First-principles data

- NbWAl10 (space group P312), Cd substituting for Al (site 1 of 5), 2.5% Cd: r²SCAN (remark: doubtful) density of electronic states g(E) within roughly 0.4 eV on either side of the Fermi level 0.314 states/eV per atom
- WNbSe2S2 (space group P3m1, trigonal): GFN1-xTB (tight binding) density of electronic states g(E) within roughly 0.4 eV on either side of the Fermi level 0.524 states/eV per atom
- A15 Mo3Ga (space group Pm-3n), Zn substituting for Ga, 12.5% Zn: PBE density of electronic states g(E) within roughly 0.4 eV on either side of the Fermi level 0.459 states/eV per atom
- HfTiC (space group Cmmm), Ag substituting for Ti, 1 in 8: r²SCAN density of electronic states g(E) within roughly 0.4 eV on either side of the Fermi level 0.532 states/eV per atom
- Al4Ni2TaTi (space group Pmm2, orthorhombic): PBE density of electronic states g(E) within roughly 0.4 eV on either side of the Fermi level 0.771 states/eV per atom
- TiNaO2 (space group R3m, rhombohedral), Ti-site Zr, 1 in 7: PBEsol density of electronic states g(E) within roughly 0.4 eV on either side of the Fermi level 0.407 states/eV per atom
- CdCuBe4 (space group F-43m, cubic), neutral Cu-on-Be antisite defect, 24-atom cell: PBE density of electronic states g(E) within roughly 0.4 eV on either side of the Fermi level 0.138 states/eV per atom
- Hf3P2 (space group Pnma, orthorhombic), Hf-site Nb (site 1 of 3), 1 in 24: r²SCAN density of electronic states g(E) within roughly 0.4 eV on either side of the Fermi level 0.424 states/eV per atom
- NiCo2Si6 (space group C2/m, monoclinic), Ni-site Pt, 1 in 4: r²SCAN density of electronic states g(E) within roughly 0.4 eV on either side of the Fermi level 0.213 states/eV per atom
- hexagonal hafnium diboride, B-site Cl, 1 in 16: PBEsol density of electronic states g(E) within roughly 0.4 eV on either side of the Fermi level 0.261 states/eV per atom
- strontium digallide (space group P6/mmm, hexagonal), Sr-site Ta, 1 in 8: PBEsol density of electronic states g(E) within roughly 0.4 eV on either side of the Fermi level 0.436 states/eV per atom
- CoNiSi2 (space group Pmn21), Sb substituting for Si (site 2 of 2), under -1.5% of biaxial strain in the (100) plane (on the ordered crystal's own axes), 12.5% Sb: LDA density of electronic states g(E) within roughly 0.4 eV on either side of the Fermi level 0.332 states/eV per atom
- Ru3Ta (space group Pm-3m, cubic), neutral Ta monovacancy, 32-atom cell: WC density of electronic states g(E) within roughly 0.4 eV on either side of the Fermi level 1.163 states/eV per atom
- TiNbC (space group P3m1), neutral C vacancy, 27-atom cell: r²SCAN density of electronic states g(E) within roughly 0.4 eV on either side of the Fermi level 0.716 states/eV per atom
- ordered Hf1.5Zr0.5N (space group Amm2, orthorhombic): WC density of electronic states g(E) within roughly 0.4 eV on either side of the Fermi level 0.445 states/eV per atom
- Co5Ti (space group R32, rhombohedral): PBE (remark: doubtful) density of electronic states g(E) within roughly 0.4 eV on either side of the Fermi level 1.117 states/eV per atom, spin polarization around the Fermi energy -38.75 %, maximum local spin moment 1.272 μ_B, directionally averaged bare plasma frequency 3.655 eV, intraband plasma frequency ω_p (E ∥ ab) 3.710 eV, intraband plasma energy for polarisation parallel to the c axis 3.543 eV
- HfZr5N6 (space group Pmmm), C substituting for N (site 4 of 4), 1 in 12: AM05 density of electronic states g(E) within roughly 0.4 eV on either side of the Fermi level 0.290 states/eV per atom
- WTaSSe3 (space group P3m1, trigonal), neutral Cu interstitial, 24-atom cell: r2SCAN+D3(BJ) density of electronic states g(E) within roughly 0.4 eV on either side of the Fermi level 0.252 states/eV per atom
- In2CTe (space group R3m, rhombohedral): PBE+D4 density of electronic states g(E) within roughly 0.4 eV on either side of the Fermi level 0.037 states/eV per atom
- ordered W0.5Mo0.5Si2 (space group P2_1/m, monoclinic), Si-site Al (next to 2 Mo, 5 Si and 3 W), 1 in 16: PBEsol (remark: doubtful) density of electronic states g(E) within roughly 0.4 eV on either side of the Fermi level 0.176 states/eV per atom
- Zr3CN2 (space group P-3m1, trigonal), neutral C monovacancy, 24-atom cell: PBEsol density of electronic states g(E) within roughly 0.4 eV on either side of the Fermi level 0.301 states/eV per atom
- fluorite-type lutetium dihydride (space group Fm-3m, cubic), neutral C interstitial, 24-atom cell: optB88-vdW density of electronic states g(E) within roughly 0.4 eV on either side of the Fermi level 0.130 states/eV per atom
- Hf5ZrCN5 (space group P1): PBEsol density of electronic states g(E) within roughly 0.4 eV on either side of the Fermi level 0.290 states/eV per atom
- NiCoTiSi6 (space group P3m1, trigonal), Co-site Cu, 1 in 4: PBE (remark: doubtful: the average over energy may be far from the value at the Fermi level itself, and can even change the other way) density of electronic states g(E) within roughly 0.4 eV on either side of the Fermi level 0.316 states/eV per atom
- ordered Si0.5Ge0.125Sn0.375 (space group Cm, monoclinic), Ge-site As, 1 in 4: LDA density of electronic states g(E) within roughly 0.4 eV on either side of the Fermi level 0.130 states/eV per atom
- Pt3Pd3Fe2 (space group Fmm2, orthorhombic): PBE density of electronic states g(E) within roughly 0.4 eV on either side of the Fermi level 0.965 states/eV per atom, spin polarization around the Fermi energy -19.65 %, maximum local spin moment 3.144 μ_B, energy relative to the composition-weighted average of FePd3 and FePt3 in their Pmmm forms -32.82 meV/atom
- Si2CGe (space group P3m1, trigonal): SCAN density of electronic states g(E) within roughly 0.4 eV on either side of the Fermi level 0.169 states/eV per atom
- AlInAsSb (space group R3m, rhombohedral), As-site Si, 14.3% Si: r²SCAN density of electronic states g(E) within roughly 0.4 eV on either side of the Fermi level 0.396 states/eV per atom
- 2H-barium cobaltate: LDA+U density of electronic states g(E) within roughly 0.4 eV on either side of the Fermi level 0.364 states/eV per atom, spin polarization around the Fermi energy -73.39 %, maximum local spin moment 0.802 μ_B [experiment: ordered moment 0.53 μB (hexagonal, chains of face-sharing CoO6 octahedra, for Co, neutron powder diffraction)]
- Ruddlesden–Popper V2Sr3O7: PBEsol (remark: doubtful: the average over energy may be far from the value at the Fermi level itself, and can even change the other way) density of electronic states g(E) within roughly 0.4 eV on either side of the Fermi level 0.302 states/eV per atom
- WHfN2 (space group P3, trigonal), neutral Hf monovacancy (3-fold site), 36-atom cell: LDA density of electronic states g(E) within roughly 0.4 eV on either side of the Fermi level 0.244 states/eV per atom
- AlNbTiC (space group P-3m1, trigonal), Ti-site Mo, 1 in 8: LAK density of electronic states g(E) within roughly 0.4 eV on either side of the Fermi level 0.340 states/eV per atom